At the GGA-PBEsol level, MgMn6Sn6 (P6/mmm) (+1% (0001) biaxial strain) shows a magnetization M of 1.0 μB/atom.
At the r²SCAN level, IrKLuO4 (I4mm) shows an electronic DOS in a window of about ±0.2 eV centered on the Fermi energy of 0.598 states/eV per atom.
At the r2SCAN+D3(BJ) level, GeO3Sn (C2/m) ((001) biaxial strain, ε∥ = +1.5%, ε⊥ = 0) shows a harmonic mean of the directional hole effective masses of 0.450 m₀.
At the SevenNet-0+D3(BJ) (machine-learned potential) level, rhombohedral double perovskite Ba2BiO6Ta shows a volume per atom of 16 Å³/atom.
According to GGA-PBEsol, GeLi2MoO6 (R-3) (pressure: 6 GPa) has a calculated E_gap of 2.5 eV.
According to GGA-PBE, Ba3Bi3Mg2 (P-4m2) (pressure: 1.5 GPa) has a volume per atom of 38 Å³/atom.
According to PBE+U, CrFO4S (C2/c) has an E_f of -2.2 eV/atom.
According to GGA-PBE, a sheet of BiSbSeTe2 (+1.6% uniaxial strain in its plane, at right angles to a shortest lattice vector) has a harmonic mean of the directional hole effective masses of 0.555 m₀, a strain energy per atom of 1.457 meV per atom and an in-plane uniaxial stress (+ tensile, − compressive) of 0.919 N/m.
According to rev-vdW-DF2, BaCdOTe (Cmcm) has a volume per atom of 26 Å³/atom.
At the SevenNet-l3i5 (machine-learned potential) level, antifluorite SiSr2 shows a volume per atom of 38 Å³/atom. As measured, SiSr2 (Pnma) has a volume of 33.35 Å³/atom (diffraction).
According to PET-OMat-S (machine-learned potential), MgCo6Si6 (P6/mmm) has a volume per atom of 12 Å³/atom.
According to GGA-PBEsol, ordered Ta1.5Nb0.5O5 (Amm2) has a longest center-to-vertex distance in the O coordination polyhedron of 1.992 angstrom.
At the GGA-PBE level, Se4VW (Cmmm) shows an electronic DOS in a window of about ±0.2 eV centered on the Fermi energy of 0.774 states/eV per atom, a spin polarization near EF of 11.67 % and a highest spin magnetic moment among all atomic sites of 0.457 Bohr magnetons.
According to GGA-PBEsol, Mo3TlTe3 (P63/m) (+1.5% uniaxial strain along [11-20], other dimensions held) has a strain energy per atom of 0.659 meV per atom and a uniaxial stress σ (positive in tension) of 0.668 GPa.
According to GGA-PBE, Al5InN6 (P31m) (remark: without LO-TO splitting) has an ω_max(Γ) of 741 cm^-1.
At the MS2 level, Re2SSe2Te (P3m1) shows a calculated E_gap of 0.0 eV.
At the GGA-PBEsol level, WS3 (Imma) shows an E_f of -0.3 eV/atom.
According to GGA-PBEsol, ordered Hf0.5Ti0.5GeSi (F222) (-2% [100] uniaxial strain) has an electronic DOS in a window of about ±0.2 eV centered on the Fermi energy of 0.351 states/eV per atom and a uniaxial stress σ (positive in tension) of -5.273 GPa.
At the PET-OMat-S (machine-learned potential) level, CaPbH4 (P-6m2) shows a lowest zone-center optical phonon frequency (negative if imaginary) of -155.7 cm^-1.
At the PET-OMat-S (machine-learned potential) level, Mn2O6ScY (P-3m1) shows a lowest zone-center optical phonon frequency (negative if imaginary) of -38.78 cm^-1.
According to GGA-PBE, TiSiO4 (F-43m) has a volume per atom of 21 Å³/atom.
At the GGA-PBEsol level, Ga3N4Y (R-3m) shows a calculated E_gap of 0.6 eV.
According to GGA-PBEsol, CsCl-type MgPd has a volume per atom of 16 Å³/atom. Experimentally, it has a volume of 15.19 Å³/atom (diffraction).
At the GGA-PBE level, Zr3Al3C5 (P63/mmc) (-0.5% uniaxial strain along [1-100]) shows a mean transverse normal strain of 0.106 %.